Calculated properties

When CdCuOS (P4/nmm, #129) (-0.75% biaxial strain parallel to (100)) is calculated with optB88-vdW, the density of electronic states g(E) within roughly 0.2 eV on either side of the Fermi level is 0.359 states/eV per atom, the E$_{strain}$ is 0.204 meV atom⁻¹ and the average in-plane normal stress (+ tensile, − compressive) is -0.454 GPa.

We ran EAM (force field) on Ti$_2$AgAl$_3$ (Cmmm, #65) (remark: doubtful: it relaxed to a cell whose proportions differ from the given one's by over 8%) and found that its Hill-averaged shear modulus G$_H$ is 20.73 GPa, its Young's modulus E in the Hill approximation is 56.56 GPa, its Poisson's ratio (Voigt–Reuss–Hill average) is 0.364, its longitudinal sound velocity v$_l$ (polycrystalline) is 4.635 km s⁻¹, its transverse wave speed c$_T$ in a polycrystalline solid is 2.140 km s⁻¹ and its Debye temperature (elastic) is 277.0 K.

We ran hybrid DFT (HSE06) on Li$_9$NTe$_3$ (Pm$\bar{3}$m, #221) and found that its V/N is 17.1 Å3/atom.

We ran DFT-PBEsol on Hf$_2$ZnGa$_5$ (Cmmm, #65) and found that its a is 5.462 Å, its unit cell dimension b is 8.866 Å, its unit-cell edge length c is 5.455 Å, its calculated density is 9.693 g/cm3 and its avg. NN distance r$_{NN}$ is 2.712 Å.

When BaPtCu (P-6m2) (on the lattice of BaPtZn) is calculated with HSEsol+SOC, the density of electronic states g(E) within roughly 0.2 eV on either side of the Fermi level is 0.310 states/eV per atom and the average band velocity magnitude at E$_F$ is 7.741 10⁵ m/s.

When yttrium oxytelluride (Y$_2$O$_2$Te) (I4/mmm, #139) (+1.6% biaxial (110) strain at constant perpendicular cell length) is calculated with WC, the calculated minimum direct band gap is 2.129 eV.

We ran HSE06+D3 on C$_3$IN (P2$_1$/m, #11) (P = 3 GPa) and found that its a is 5.142 Å, its unit cell dimension b is 6.025 Å, its unit-cell edge length c is 5.902 Å, its calculated density is 3.252 g/cm3, its avg. NN distance r$_{NN}$ is 1.341 Å and its shortest bond length from C to its first coordination sphere is 1.159 Å.

When SrMgSSe (R3m, #160) is calculated with SevenNet-l3i5 (machine-learned potential), the V/N is 24.1 Å3/atom.

When Ga3Al3P2Sb4 (P3m1) is calculated with DFT-PBEsol, the V/N is 25.8 Å3/atom.

We ran DFT-PBEsol on ZnSnSbBi (R3m, #160) and found that its K$_0$ is 42 GPa.

We ran SCAN on VSe (P63/mmc) (remark: not the ground state) and found that its largest atomic spin magnetic moment is 2.650 Bohr magnetons.

We ran hybrid DFT (HSE06) on α-tin selenide (Pnma, #62) and found that its calculated energy gap is 1.03 eV. Experiment gives it a band gap of 0.8 eV (orthorhombic layered (GeS type), single crystal, 300 K, optical reflectance).